Calculated properties

## monoclinic NiV2O6 [C2/m]
r2SCAN+U results
volume: 11.0 Å³/atom
expt.: NiV2O6 (P-1): volume 10.88 Å³/atom (diffraction)

## FePt12O16 [Fm-3]
r2SCAN+U results
volume: 12.3 Å³/atom

## Nb8V2Tc4O7 [P4/mmm]
r2SCAN results
volume: 13.0 Å³/atom

## Bi6GeTe9I2 [P-3m1]
r2SCAN+rVV10 results
volume: 35.3 Å³/atom